Computed values

B2 MnNi (space group Pm-3m) was studied in DFT (r2SCAN), where its magnetic moment equals 2.36 μB/atom.
Within PBE+D3(BJ), AlS (space group P63mc) (on the lattice of GaS) is found to have a total (electronic + ionic) dielectric constant of 8.1.
SiYb (space group Cmcm) ((100) in-plane biaxial strain of +2%) was studied in DFT-PBE (remark: doubtful), where its electronic DOS in a window of about ±0.2 eV centered on the Fermi energy equals 0.399 states/eV per atom, its avg. Fermi velocity v<sub>F</sub> equals 4.140 10⁵ m/s and its energy relative to the unstrained structure equals 6.480 meV atom⁻¹.
rock salt silver(I) chloride (space group Fm-3m) ((001) in-plane biaxial strain of +0.5%) was studied in PET-MAD-S 1.6 (machine-learned potential), where its atomic volume equals 21.5 A^3/atom. Experimentally, unstrained AgCl (Fm-3m) has a volume of 21.33 Å³/atom (diffraction).
Within DFT (r2SCAN), ordered Mg<sub>0.2</sub>Zn<sub>0.8</sub>O (space group C2/m) ((001) in-plane biaxial strain of -0.5%) is found to have an energy relative to the unstrained structure of 0.450 meV atom⁻¹ and a mean biaxial stress (tension positive) of -1.500 GPa.
A two-dimensional crystal of CdI<sub>2</sub> (cadmium(II) iodide) (under an in-plane biaxial strain of -2%) was studied in DFT (LDA), where its EA equals 3.94 eV.
Within HSE06@PBE, ordered Sn<sub>0.5</sub>Ge<sub>0.5</sub>O<sub>2</sub> (space group Cmmm) (under uniaxial strain of +3% in the [100] direction) is found to have a calculated band gap of 2.55 eV.
BiMnO<sub>3</sub> (bismuth manganite) (space group C2/m) was studied in r²SCAN+rVV10, where its magnetic moment equals 0.00 μB/atom. Experiment gives BiMnO3 (monoclinic distorted perovskite, C2/c) a saturation moment per atom of 0.784 μB (magnetization).
BiAsO<sub>4</sub> (bismuth(III) arsenate) (space group Cmmm) was studied in DFT-PBEsol, where its atomic volume equals 12.8 A^3/atom. Experiment gives BiAsO4 (P21/c) a volume of 13.35 Å³/atom (diffraction).
Within DFT-PBE, C<sub>2</sub>HfNb (space group R-3m) (in the TaNbC<sub>2</sub> lattice) is found to have an electronic DOS in a window of about ±0.2 eV centered on the Fermi energy of 0.300 states/eV per atom and an avg. Fermi velocity v<sub>F</sub> of 6.608 10⁵ m/s.
Within rev-vdW-DF2, CuSe<sub>2</sub>O<sub>5</sub> (copper diselenite) (space group C2/c) ((010) in-plane biaxial strain of +1.5%) (remark: not the ground state) is found to have an atomic volume of 14.1 A^3/atom. In the lab, unstrained CuSe2O5 (C2/c) shows a volume of 13.97 Å³/atom (292 K, diffraction).
Within GFN1-xTB (tight binding), ordered Hf<sub>0.25</sub>Ti<sub>0.75</sub>O<sub>2</sub> (space group P-4m2) ((100) in-plane biaxial strain of +0.5%) is found to have a calculated band gap of 1.52 eV.
ordered W<sub>0.5</sub>Mo<sub>0.5</sub>N (space group Pmma) was studied in DFT (r2SCAN), where its a equals 5.735 Å, its cell parameter along the b axis equals 2.847 Å, its length of lattice vector c equals 4.931 Å, its density ρ equals 12.70 g cm⁻³, its mean distance to the closest neighbouring atom equals 2.172 Å and its minimum first-shell coordination distance d<sub>min</sub> of Mo equals 2.190 Å.
Within DFT-PBE, CGe<sub>7</sub> (space group P-43m) ((001) in-plane biaxial strain of +1.5%) is found to have a calculated band gap of 0.00 eV.
cubic perovskite strontium zirconium oxide was studied in DFT-PBE, where its atomic volume equals 14.6 A^3/atom. When SrZrO3 (Pnma) is measured, the volume is 13.79 Å³/atom (diffraction).
O<sub>9</sub>ReW<sub>2</sub> (space group P-3m1) (under uniaxial strain of -3% in the [11-20] direction) was studied in PET-OMat-S (machine-learned potential), where its energy relative to the unstrained structure equals 9.198 meV atom⁻¹ and its axial stress under uniaxial loading (tensile positive) equals -6.791 GPa.
LaSc<sub>3</sub> (space group Fm-3m) was studied in PET-MAD-S 1.6 (machine-learned potential), where its atomic volume equals 27.4 A^3/atom.
Within optB88-vdW, cubic perovskite yttrium orthoaluminate is found to have a bulk modulus of 206 GPa. Experiment gives YAlO3 (Pnma) a bulk modulus of 200.4 GPa.
Within GFN1-xTB (tight binding), a two-dimensional crystal of ordered ZrTa<sub>0.5</sub>Nb<sub>0.5</sub>S<sub>2</sub>Se<sub>2</sub> (under an in-plane biaxial strain of -0.75%) is found to have a calculated band gap of 0.00 eV.
NbSi<sub>4</sub>Ti<sub>2</sub>Zr (space group Pmmm) was studied in DFT-PBE (remark: doubtful: it includes the strain energy of another functional's geometry), where its formation energy from the elements equals -0.47 eV atom⁻¹.
Al<sub>5</sub>Mg<sub>2</sub> (space group I4/mmm) was studied in SevenNet-l3i5 (machine-learned potential), where its frequency of the lowest Γ-point optical mode (negative values denote imaginary frequencies) equals 49.96 1/cm.
B<sub>5</sub>N<sub>6</sub>Sc (space group P-6m2) (in the AlB<sub>5</sub>N<sub>6</sub> lattice) was studied in DFT (LDA), where its electronic DOS in a window of about ±0.4 eV centered on the Fermi energy equals 0.084 states/eV per atom.
Within DFT-PBE, MoN<sub>2</sub>Ta (space group P-3m1) is found to have a formation energy from the elements of -0.67 eV atom⁻¹.
AsAuCa (space group P6<sub>3</sub>/mmc) ((10-10) in-plane biaxial strain of +1%) was studied in PET-OMat-S (machine-learned potential), where its energy relative to the unstrained structure equals 1.336 meV atom⁻¹ and its mean biaxial stress (tension positive) equals 0.896 GPa.
spinel AgIn<sub>5</sub>S<sub>8</sub> (+2% equibiaxial strain in (001), other strain components zero) was studied in PW91, where its energy relative to the unstrained structure equals 7.333 meV atom⁻¹ and its mean biaxial stress (tension positive) equals 2.279 GPa.
Within GW (G0W0@PBE), As<sub>2</sub>BGa (space group P-4m2) is found to have a calculated minimum direct energy gap of 1.247 eV.
Within MACE-MPA-0 (machine-learned potential), GaIn<sub>2</sub>P<sub>3</sub> (space group P3m1) ((0001) in-plane biaxial strain of -1%) is found to have an energy relative to the unstrained structure of 2.134 meV atom⁻¹ and a mean biaxial stress (tension positive) of -1.393 GPa.
Within PBE+D3(BJ), antifluorite lithium telluride is found to have an electron band mass of 0.35 m_0.
Within DFT-PBE, AlO<sub>6</sub>ScY<sub>2</sub> (space group R3) is found to have an atomic volume of 12.4 A^3/atom.
Within DFT (LDA), ordered Ge<sub>0.5</sub>Si<sub>2.5</sub>N<sub>4</sub> (space group Pm) (uniaxial strain ∥ [010]: +2%, transverse dimensions constant) is found to have a calculated minimum direct energy gap of 3.914 eV.
Within DFT-PBE, CuGe<sub>2</sub> (space group I4/mcm) (starting from orthorhombic Fmmm) is found to have an electronic DOS in a window of about ±0.2 eV centered on the Fermi energy of 0.350 states/eV per atom.
W2SeTe3 (space group P-3m1) (P-3m1 order with 20% unlike pairs) was studied in PET-OMat-S+D3(BJ) (machine-learned potential), where its VRH shear modulus G equals 33.83 GPa, its VRH Young's modulus equals 83.19 GPa, its largest normal-mode wavenumber at the simulation cell's Brillouin-zone center equals 272.8 1/cm, its energy relative to the P3m1 ordering with 20% unlike pairs equals 0.067 meV atom⁻¹ and its Poisson's ratio (Voigt–Reuss–Hill average) equals 0.229.